First-principles data

Zn4SSe2Te (C2/m) was studied in PET-OMAD-S (machine-learned potential) (remark: without LO-TO splitting), where its highest zone-center phonon frequency equals 210 cm⁻¹. Within hybrid DFT (HSE06), Sc₂PN (P4/mmm) (at 1.5 GPa) (remark: without LO-TO splitting) is found to have a highest zone-center phonon frequency of 459 cm⁻¹. Rb2NaRhF6 (Fm-3m) was studied in DFT (PBEsol) (remark: without LO-TO splitting), where its highest zone-center phonon frequency equals 543 cm⁻¹. Within DFT-LDA, SrHOI (P63mc) (at 6 GPa) (remark: without LO-TO splitting) is found to have a highest zone-center phonon frequency of 3536 cm⁻¹. BaSrSnO₄ (Cmcm) was studied in DFT (PBEsol) (remark: without LO-TO splitting), where its highest zone-center phonon frequency equals 738 cm⁻¹. TaW₂Ti (C2/m) was studied in hybrid DFT (HSE06) (remark: without LO-TO splitting), where its highest zone-center phonon frequency equals 262 cm⁻¹. Within PET-MAD-S 1.6 (machine-learned potential), Sr₃SSe₂ (P3̄m1) (remark: without LO-TO splitting) is found to have a highest zone-center phonon frequency of 244 cm⁻¹. Within DFT (PBEsol), CaMgZnAl (F4̄3m) (at 4.5 GPa) (remark: without LO-TO splitting) is found to have a highest zone-center phonon frequency of 288 cm⁻¹. Mo4S7Te (R3m) was studied in DFT (r2SCAN) (remark: without LO-TO splitting), where its highest zone-center phonon frequency equals 441 cm⁻¹. Within MACE-MPA-0 (machine-learned potential), MgScIrCu (F4̄3m) (remark: without LO-TO splitting) is found to have a highest zone-center phonon frequency of 264 cm⁻¹. Within hybrid DFT (HSE06), Li₃AuCl₄ (R3m) (remark: without LO-TO splitting) is found to have a highest zone-center phonon frequency of 415 cm⁻¹. hexagonal GaN was studied in DFT (r2SCAN) (remark: without LO-TO splitting), where its highest zone-center phonon frequency equals 696 cm⁻¹. In the lab, GaN (P63mc) shows a highest zone-centre phonon of 692 cm⁻¹ (300 K, inelastic x-ray scattering).